When ordered Hg$_{0.2}$Zn$_{0.8}$S$_{0.6}$Se$_{0.4}$ (Imm2) is calculated with GGA-PBEsol, the effective mass of electrons is 0.10 m₀.
When LiYPo2 (R-3m) is calculated with r²SCAN, the V/N is 31.0 Å^3/atom.
When Cr$_{3}$Al$_{2}$B$_{2}$ (Cmmm) is calculated with PBEsol+DMFT (remark: not the ground state), the largest persistent d-electron local moment in the paramagnet is 2.393 μ_B and the largest instantaneous d-shell magnetic moment is 2.906 μ_B.
When Ta$_{6}$W$_{5}$Co (Immm) is calculated with MACE-MPA-0 (machine-learned potential) (remark: without LO-TO splitting), the highest optical phonon frequency at Γ is 192 cm-1.
When Cs$_{2}$Mg$_{2}$KTlTe$_{4}$ (Cm) is calculated with HSE, the calculated band gap E$_{g}$ is 2.34 eV.
We ran CAM-B3LYP on Tl2LiAgBr2Cl2 (Pmm2) and found that its calculated band gap E$_{g}$ is 5.67 eV.
When N (Immm) (at 6 GPa) is calculated with r²SCAN+D3(BJ), the calculated direct band gap is 7.210 eV. When N2 (Pa-3) is measured, the optical gap is 8.5 eV (film, 6 K, VUV absorption).
We ran r²SCAN+SOC on β-GeTe and found that its V/N is 26.7 Å^3/atom. In experiments on GeTe (Fm-3m), the volume is 27.16 Å³/atom (diffraction).
We ran HSE on InAl$_{5}$As$_{3}$P$_{3}$ (P3m1) (ε_[11$\bar{2}$0] = -0.75%, uniaxial) and found that its a-axis lattice constant is 3.986 Å, its lattice parameter c is 19.61 Å, its density is 3.510 g cm⁻³, its average nearest-neighbor distance is 2.409 Å, its minimum distance from In to its nearest neighbors is 2.540 Å and its largest In–ligand distance in the first coordination shell is 2.621 Å.
We ran rVV10 on CH4N2O (P21212) (at 0.5 GPa) (remark: doubtful) and found that its a-axis lattice constant is 3.717 Å, its lattice parameter b is 7.167 Å and its volumetric strain is -3.312 %.
When RbPbCl$_{3}$ (R$\bar{3}$) ((11$\bar{2}$0)-plane biaxial strain: -0.8%) is calculated with HSE, the V/N is 37.0 Å^3/atom.
When ordered EuS$_{0.5}$Te$_{0.5}$ (P4/mmm) (ε_[100] = +3%, uniaxial) is calculated with r²SCAN (remark: doubtful: the average over energy may be far from the value at the Fermi level itself, and can even change the other way), the density of states N(E) averaged over approximately E$_{F}$ ± 0.2 eV is 1.769 states/eV per atom.
When Co8P8Te5Se3 (P1) (-3% biaxial strain in the (001) plane, other dimensions held) is calculated with evGW0@r²SCAN, the calculated band gap E$_{g}$ is 1.21 eV.
We ran GGA-PBEsol on nickeline (NiAs) (P63/mmc) (+3% biaxial strain in the (10-10) plane) and found that its density of states N(E) averaged over approximately E$_{F}$ ± 0.2 eV is 0.562 states/eV per atom, its average v$_{F}$ is 5.549 10⁵ m/s, its strain energy is 13.05 meV atom⁻¹ and its mean in-plane normal stress in the tension-positive convention is 5.300 GPa.
When Cr$_{3}$Fe (Cmcm) (-2.4% biaxial strain parallel to (001), zero out-of-plane strain) is calculated with MVS (remark: doubtful), the spin polarization near the Fermi level is 41.34 % and the maximum local spin moment is 2.276 μ_B.
We ran r²SCAN on ZrRu2Si3 (I4/mmm) and found that its calculated band gap E$_{g}$ is 0.00 eV.